Computed values

Formula; Symmetry; Theory; Site magnetic moment (max.) [μ_B]; μ_0M_s [T]; Magnitude of the spin polarisation of the Fermi-level density of states [%]; Ferromagnetic stabilization energy relative to the lowest competing magnetic order [meV per magnetic atom]; experimental value
double perovskite Ca2MnReO6; P21/c, No. 14; PBE; 3.44; 0.34; 31; 59; ordered moment = 4.35 μB (for Mn, at 2 K, by neutron diffraction, on a powder)
Li6Mn4Sb5; I-4, No. 82; r2SCAN; 4.40; 0.65; 100; 28; -